| compound | symmetry | case | method | volume [Å³/atom] | experiment |
|---|---|---|---|---|---|
| orthorhombic TaWN2 | Amm2 | - | DFT-PBEsol | 10.4 | - |
| hexagonal TaC | P63mc | - | DFT (r2SCAN) | 13.9 | TaC (Fm-3m): volume 11.04 Å³/atom (diffraction) |
| rhombohedral SnSi6Ge7 | R3 | - | DFT-PBEsol | 22.3 | - |
| rhombohedral CoBi2GeO6 | R3 | - | PET-OMat-S (machine-learned potential) | 12.7 | - |
| Li9Sn4 | P63/mmc | - | DFT-PBE | 19.2 | - |
| trigonal HfTi2W3N6 | P3m1 | -2% biaxial strain in the (0001) plane | DFT (r2SCAN) | 9.9 | - |
| hexagonal FeBN2 | P-6m2 | - | rVV10 | 11.2 | - |
| hexagonal Cu2CdSn | P-6m2 | +1.2% biaxial strain in the (11-20) plane | DFT-PBEsol | 18.0 | - |
| orthorhombic ordered PbS0.25Se0.25Te0.5 | Pmm2 | - | DFT-PBE | 32.0 | - |
| tetragonal NaHgP | P4/nmm | - | DFT-PBEsol | 22.0 | - |
| rhombohedral ordered YSc0.5In0.5N2 | R3m | - | SevenNet-l3i5 (machine-learned potential) | 13.6 | - |
| NaCl-type LiBr | - | - | MACE-MPA-0 (machine-learned potential) | 21.1 | volume 20.81 Å³/atom (diffraction) |
| trigonal Ag2Co7Sn3 | P3m1 | - | PET-OMat-S (machine-learned potential) | 14.6 | - |
| orthorhombic Ni2Si | Pnma | +1.5% biaxial strain in the (001) plane | DFT-PBEsol | 10.8 | unstrained Ni2Si (Pnma): volume 10.92 Å³/atom (diffraction) |
| hexagonal CoCu | P-6m2 | +1.6% biaxial strain in the (10-10) plane | DFT-PBE | 11.7 | - |
| rock salt AgBr | - | - | DFT-PBEsol | 22.8 | volume 24.07 Å³/atom (diffraction) |